[GGA-PBEsol] Hg4SSe2Te (C2/m), on the lattice of Sn4SSe2Te (remark: without LO-TO splitting): highest phonon wavenumber at q = 0 (without LO–TO splitting) = 161 cm^-1
[MACE-MPA-0 (machine-learned potential)] Mg3RhGa2 (Immm), -1% uniaxial strain along [100] (remark: doubtful: it relaxed to a cell whose proportions differ from the given one's by over 8%; without LO-TO splitting): highest phonon wavenumber at q = 0 (without LO–TO splitting) = 274 cm^-1
[PET-OMat-S (machine-learned potential)] orthorhombic CaCu2GeS4 (I222, #23) (remark: without LO-TO splitting): highest phonon wavenumber at q = 0 (without LO–TO splitting) = 372 cm^-1
[optB88-vdW] B2 CoGa, +2.25% shear, axes [001] and [110] (remark: without LO-TO splitting): highest phonon wavenumber at q = 0 (without LO–TO splitting) = 239 cm^-1
[HSE] tetragonal Nb2Al (I4/mmm, #139) (remark: without LO-TO splitting): highest phonon wavenumber at q = 0 (without LO–TO splitting) = 305 cm^-1
[MACE-MPA-0 (machine-learned potential)] rhombohedral Sn4SSeTe2 (R3m, #160), with the lattice vectors of Pb4SSeTe2 (remark: without LO-TO splitting): highest phonon wavenumber at q = 0 (without LO–TO splitting) = 186 cm^-1
[r2SCAN+D3(BJ)] rhombohedral ZrSn2Se6 (R-3, #148) (remark: without LO-TO splitting): highest phonon wavenumber at q = 0 (without LO–TO splitting) = 249 cm^-1
[GGA-PBEsol] trigonal ordered Hg0.5Zn0.5S (P3m1, #156) (remark: without LO-TO splitting): highest phonon wavenumber at q = 0 (without LO–TO splitting) = 332 cm^-1
[GGA-PBEsol] orthorhombic AgSbSe (Pnma, #62) (remark: without LO-TO splitting): highest phonon wavenumber at q = 0 (without LO–TO splitting) = 223 cm^-1
[r²SCAN] cubic ZrCr2 (Fd-3m, #227), with the lattice vectors of TaCr2 (remark: without LO-TO splitting): highest phonon wavenumber at q = 0 (without LO–TO splitting) = 405 cm^-1
[r²SCAN] CoWF6 (R-3) (remark: without LO-TO splitting): highest phonon wavenumber at q = 0 (without LO–TO splitting) = 606 cm^-1
[GGA-PBEsol] 4H-silicon carbide (remark: without LO-TO splitting): highest phonon wavenumber at q = 0 (without LO–TO splitting) = 906 cm^-1 [lab value: SiC (3-layer polytype, F-43m): highest zone-centre phonon = 795 cm⁻¹ (Raman)]